epsilon-Cu15Si4: calculated and measured properties

Density. Calculations give 7.97 g/cm³ with DFT (r2SCAN). Experiment gives 7.78 g/cm³ (cubic).

Volume. Calculations give 11.69 Å³/atom with DFT (r2SCAN). In the lab it is 11.99 Å³/atom (diffraction).